Computed values

Cd1 Mg1 S1 Se1(110) slab (#123), 13.6 Å film / PBEsol+D3(BJ) / WF 5.02 eV
Co1 Ge1 Zr2(010) slab (#11), 11.2 Å film / HISS / WF 3.73 eV
Ag1 Al1 (#123) / MACE-MPA-0 (machine-learned potential) / mean atomic volume 16.9 Å³/atom; vs observed: Ag1 Al1 (R-3m): volume = 17.18 Å³/atom (diffraction)
Al2 Ga1 Pt4 Y1 (#166), Zn dopant on a Ga site, 1 in 4 / HSE / substitutional energy 0.20 eV
Ga5P2Sb3 (Imm2), (100) surface, 4.1 Å film / HSE / electron affinity χ 3.55 eV
Al8 Cu7 Ir1 O16 (#10), far pair / r²SCAN+D3(BJ)-ATM (remark: doubtful: it includes the strain energy of another functional's geometry) / pair association energy (negative favors association) -0.369 eV
Hf1 Mg1 Pt1 Zn1 (#216) / HSE / mean density of states in a window of roughly ±0.2 eV centred on EF 0.370 states/eV per atom / mean Fermi velocity ⟨vF⟩ 4.880 10⁵ m/s
Fe2 Yb1(10-10) slab (#194), 4.3 Å film / optPBE-vdW / WF 3.11 eV
BaPbFeNbO6 (F-43m) / BLYP / maximum spin magnetic moment on a single atom 3.812 μ_B
Ag1 Mn1 Pt2 (#10) / GGA-PBEsol / mean density of states in a window of roughly ±0.4 eV centred on EF 0.687 states/eV per atom / maximum spin magnetic moment on a single atom 3.404 μ_B
Ca1 F6 Tc1 (#225), neutral Tc vacancy, 32-atom cell, from the pure elements / rev-vdW-DF2 (remark: doubtful: it includes the strain energy of another functional's geometry) / defect formation energy 11.38 eV
CdI2-type calcium iodide (#164), freestanding sheet, 1 layer / rVV10 / electron affinity χ 3.03 eV
Sb2 Se1 Te2 (#11), neutral Sb vacancy (next to 1 Se and 5 Te), 40-atom cell, from the pure elements / r²SCAN+D4+SOC (remark: doubtful: it includes the strain energy of another functional's geometry) / defect formation energy 1.06 eV
Co1 Fe2 Ge8 Ni1 (#71) / GGA-PBEsol / energy relative to the composition-weighted average of FeCoGe4 and FeNiGe4 in their Cmmm forms -2.344 meV atom⁻¹ / νH 0.302 / longitudinal acoustic velocity (polycrystalline average) 5.332 km s⁻¹ / aggregate shear-wave velocity VS 2.838 km s⁻¹ / Debye temperature from elastic constants 371.4 K
lead sesquioxide (Pb2O3), (001)-oriented film, about 9 Å thick, with Ge for the outermost Pb / GGA-PBEsol / valence band maximum below the vacuum level 5.63 eV
Hf2WGa3 (R-3m) / r²SCAN / formation enthalpy -0.37 eV atom⁻¹
scandium fluoride (ScF3) (#221), Pb dopant on a Sc site, 1 in 8 / r²SCAN+rVV10 / total spin magnetic moment of the cell 1 μ_B / maximum spin magnetic moment on a single atom 0.261 μ_B
Au1 Co1 Hf2(010) slab (#11), 8.3 Å film / r²SCAN / WF 4.06 eV
Au1 K3 Se2 (#167), neutral Se interstitial, 24-atom cell, from the pure elements / r²SCAN / defect formation energy 0.48 eV
Er1 O2 Rb1(11-20) slab (#166), 3.4 Å film / HISS / calculated band-gap energy 4.14 eV
Ni1 Pd1 Sn2 (#164) / MACE-MPA-0 (machine-learned potential) (remark: without LO-TO splitting) / maximum zone-center phonon frequency (no LO-TO splitting) 199 cm-1
Ga1 Ge2 Na5 (#11) / WC / mean density of states in a window of roughly ±0.4 eV centred on EF 0.171 states/eV per atom
Nb4Pt (Fmmm) / WC / calculated band-gap energy 0.00 eV
TiCl2 (Fmm2), sheet, 3 layers / MACE-MPA-0+D3(BJ) (machine-learned potential) / cleavage energy 0.42 J/m2